First-principles data

formula, symmetry, case, theory, formation energy [eV per atom], observed
double perovskite CrCa2SbO6, -, -, r2SCAN+U, -2.64, -
cubic scandium oxide, "Ia-3, #206", nonmagnetic calculation, DFT-HSE06, -3.74, "Sc2O3 (Ia-3): formation enthalpy -1908 kJ/mol (298 K, Kubaschewski thermochemical tables)"
SnZrSrBaO6, "F-43m, #216", -, PBE0, -2.86, -
WC-type vanadium nitride, -, -, DFT-PBEsol, -1.38, "VN (face centred cubic, Fm-3m): formation enthalpy -218 kJ/mol"
Zn8InTi7F48, R-3, -, r2SCAN0, -3.27, -
Ba6ZrNb4O18, R-3m, -, DFT-HSE06, -3.09, -
Ti16SiC8As7, "P-6m2, #187", -, DFT-r2SCAN, -0.98, -
Mn2LaSi2, "I4/mmm, #139", nonmagnetic calculation, DFT-r2SCAN, -0.26, -
Nb2C, P-3m1, -, DFT-PBEsol, -0.54, "Nb2C (α, orthorhombic): formation enthalpy -186.3 kJ/mol"
Ta3B2, "P4/mbm, #127", -, DFT (LDA), -0.71, -
wurtzite indium phosphide, "P63mc, #186", -, DFT-r2SCAN, -0.37, "InP (F-43m): formation enthalpy -88.7 kJ/mol, or -0.46 eV/atom (298 K)"
Ni4MgO6, "Cmcm, #63", -, DFT-r2SCAN, -1.41, -
ZrHf2Si2, "P4/mbm, #127", -, DFT-r2SCAN, -0.85, -
MnP-type IrSi, Pnma, -, r2SCAN+rVV10, -0.72, "formation enthalpy -128.8 kJ/mol (powder, high-temperature direct synthesis calorimetry)"
LiRh3, Imm2, -, DFT-r2SCAN, -0.14, -
SnZr2O6, "C2/m, #12", -, r2SCAN+U, -3.14, -
In2Zn3Se6, "R3, #146", -, DFT-HSE06, -0.77, -
SnBaLi2Se4, "Ama2, #40", -, HSE06+D3, -1.35, -
Sn2Mg5K, "Immm, #71", -, DFT-r2SCAN, -0.19, -
ZnNiLa2, "P21/m, #11", -, DFT-r2SCAN, -0.28, -
tristrontium tungstate, "R-3, #148", -, r2SCAN+rVV10, -3.02, -
SnNiLiO4, "Imma, #74", -, DFT-HSE06, -1.57, -
Mo7Zr4TeO32, "P1, #1", -, r2SCANh, -2.40, -
La6FeSn2, P-62m, -, DFT-r2SCAN, -0.47, -